compound; symmetry; experiment; theory; remark; result
SrSi2 (strontium disilicide); P4332; Debye temperature = 380 K (polycrystal, from elastic constants, quoted from Hashimoto et al.); GGA-PBEsol; -; "Poisson's ratio (Hill) 0.283; longitudinal sound speed in the polycrystalline material 5.508 km s⁻¹; aggregate shear-wave velocity VS 3.029 km s⁻¹; Debye temperature from elastic constants 354.4 K"
MgSc2Cu; P4/mmm; -; HSE; -; frequency of the lowest Γ-point optical mode (negative values denote imaginary frequencies) 134.9 1/cm
TaTi3Sb2P2; P3m1; -; MS-B86bl; -; E_f -0.8 eV per atom
TlTeH; P-1; -; rVV10; without LO-TO splitting; maximum zone-center phonon frequency (no LO-TO splitting) 4194 1/cm
H2Sb2ZrO6; P-3m1; -; HSE06+D3; doubtful: two programs disagree under rVV10; c-axis length 5.714 Å
Cu2In4SbPSe4; C222; -; BEEF-vdW; -; frequency of the lowest Γ-point optical mode (negative values denote imaginary frequencies) 29.11 1/cm
K2TeS2; Cmc21; -; HSE; -; "ρ 2.966 g/cm3; nearest-neighbor distance averaged over all atoms 2.771 Å; a-axis lattice constant 7.605 Å; unit-cell parameter b 10.41 Å; c-axis length 7.636 Å; average distance from the K site to its 9 nearest neighbors 3.473 Å"
ZnGeN2 (zinc germanium nitride); R3m; -; r²SCAN; -; "frequency of the lowest Γ-point optical mode (negative values denote imaginary frequencies) 125.3 1/cm; direction-averaged lattice contribution to the thermal conductivity at 300 K 50.36 W/(m K); κL perpendicular to c at 300 K 54.08 W/(m K); c-axis lattice thermal conductivity at 300 K 42.91 W/(m K); κl,avg (300 K, no isotope scattering) 57.81 W/(m K)"